First-principles data

According to r2SCAN+rVV10, MgAl2Te2S2 in R-3m has an elastic shear modulus of 19 GPa and an elastic modulus (E) of 48 GPa.
At the r²SCAN level, WZr₃C₄ in P6₃/mmc, #194 shows an elastic shear modulus of 190 GPa and an elastic modulus (E) of 461 GPa.
According to r²SCAN, Al₉Co₂Sr in P6/mmm, #191 has an elastic shear modulus of 67 GPa and an elastic modulus (E) of 162 GPa.
According to r²SCAN, Re₂Nb₃Sb₂ in I4/mmm, #139 has an elastic shear modulus of 30 GPa and an elastic modulus (E) of 75 GPa.
According to r2SCAN+U, AlFeGe₂O₇ in P1̄, #2 has an elastic shear modulus of 117 GPa and an elastic modulus (E) of 299 GPa.
According to r²SCAN, BeCaO₂ in P3₁21, #152 has an elastic shear modulus of 86 GPa and an elastic modulus (E) of 216 GPa.
According to r2SCAN+U, Ni₁₂Zn₆GdKO₃₂ in Cm, #8 has an elastic shear modulus of 48 GPa and an elastic modulus (E) of 131 GPa.
According to r²SCAN, Zn₃AgCa₂As₄ in P3̄m1, #164 has an elastic shear modulus of 28 GPa and an elastic modulus (E) of 73 GPa.
According to r2SCAN+U, CrAlNiO₄ in Imma, #74 has an elastic shear modulus of 103 GPa and an elastic modulus (E) of 267 GPa.
At the r²SCAN level, Pd₁₄NiCsBS₂ in P1, #1 shows an elastic shear modulus of 26 GPa and an elastic modulus (E) of 70 GPa.
At the r2SCAN+rVV10 level, NiCs₂Te₂S in P1̄, #2 shows an elastic shear modulus of 10 GPa and an elastic modulus (E) of 25 GPa.
According to r²SCAN, Ni₃Lu₄Si₃I in P6₃/mmc, #194 has an elastic shear modulus of 38 GPa and an elastic modulus (E) of 100 GPa.
According to r2SCAN+rVV10, BiO(HCO3) in C2/m has an elastic shear modulus of 23 GPa and an elastic modulus (E) of 62 GPa.
At the GGA-PBEsol level, GaRu₂Dy₂Si₃ in P2₁/m, #11 shows an elastic shear modulus of 76 GPa and an elastic modulus (E) of 190 GPa.
According to r²SCAN, Hf2NiGe2PS in P4/nmm has an elastic shear modulus of 95 GPa and an elastic modulus (E) of 234 GPa.
According to r²SCAN, Ga₂Ir in Fm3̄m, #225 has an elastic shear modulus of 29 GPa and an elastic modulus (E) of 82 GPa.
According to r2SCAN+rVV10, KHf2Se4 in Cmcm has an elastic shear modulus of 20 GPa and an elastic modulus (E) of 50 GPa.
At the r2SCAN+rVV10 level, W₂₀Ta₂₆BaAs₄ in P4/mmm, #123 shows an elastic shear modulus of 71 GPa and an elastic modulus (E) of 189 GPa.
According to r²SCAN, KRuO4 in I41/a has an elastic shear modulus of 12 GPa and an elastic modulus (E) of 31 GPa.
According to r2SCAN+rVV10, clausthalite (PbSe) has an elastic shear modulus of 31 GPa and an elastic modulus (E) of 77 GPa. As measured, PbSe (Fm-3m) has a shear modulus of 26.2 GPa (isotropic average of measured elastic constants) and a Young's modulus of 65.2 GPa (300 K, from measured sound speeds, ultrasonic pulse-echo).
At the GGA-PBEsol level, ZrTlF₇ in P2₁/c, #14 shows an elastic shear modulus of 29 GPa and an elastic modulus (E) of 73 GPa.
According to r²SCAN, K2Zn2ZrS5 in Cmc21 has an elastic shear modulus of 18 GPa and an elastic modulus (E) of 46 GPa.
According to r2SCAN+U+rVV10, PbFe₇(SO₄)₈(OH)₇·H₂O in P1, #1 has an elastic shear modulus of 35 GPa and an elastic modulus (E) of 90 GPa.
According to r²SCAN, PrLiSi₂O₆ in C2/c, #15 has an elastic shear modulus of 49 GPa and an elastic modulus (E) of 124 GPa.